[DFT (PBEsol)] GaCu2Ag [No. 123] (remark: doubtful): lattice parameter a = 4.011 angstrom, c = 3.367 angstrom
[DFT (PBEsol)] Ti3AlN [No. 221], +3% biaxial strain parallel to (111): mean in-plane stress (negative in compression) = 6.940 GPa
[TASK] LaOBr [P4/nmm]: calculated band gap = 5.2 eV; vs observed: band gap 5.35 eV (powder, diffuse reflectance)
[r2SCAN meta-GGA] Sr3Ga2As4 [No. 15], +1.6% biaxial strain parallel to (100): volume per atom = 28 Å³ per atom